| Crystal | Space group | System | Theory | Remark | Result | expt. |
|---|---|---|---|---|---|---|
| Li3MoO3Cl3 | #146 | - | HSE | - | formation energy per atom -1.81 eV atom⁻¹ | - |
| FeAu2Ga | Fm-3m | - | DFT-LDA | not the ground state | theoretical band gap Eg 0.00 eV | - |
| TaCo | #123 | on the lattice of TaPd | GGA-PBEsol | - | C44 41.52 GPa; maximum atom-resolved spin moment 0.034 μB | - |
| Fe2Ni5Pd5 | #25 | Pmm2 order with 38% unlike pairs | BEEF-vdW | - | magnetization M 0.92 μB per atom | - |
| BiBr3 | #14 | - | vdW-DF2 | - | average volume per atom 36.8 Å^3/atom | BiBr3 (C2/m): volume 36.37 Å³/atom (diffraction) |
| Bi5SbS4Te5 | P3m1 | - | DFT-LDA | doubtful: the gap is so narrow that the bands may be crossed or inverted | theoretical band gap Eg 0.14 eV | - |
| NpNi2 | #166 | - | PET-OMat-S (machine-learned potential) | doubtful: it relaxed to a cell whose proportions differ from the given one's by over 8% | formation energy per atom -0.15 eV atom⁻¹ | - |
| TaCo2B4 | Immm | - | GGA-PBEsol | - | ρ 9.787 g/cm^3; mean nearest-neighbour distance 1.927 angstrom; cell parameter a 3.022 angstrom; cell parameter along the b axis 3.107 angstrom; c lattice constant 12.36 angstrom; average distance from the Co site to its 7 nearest neighbors 2.139 angstrom | - |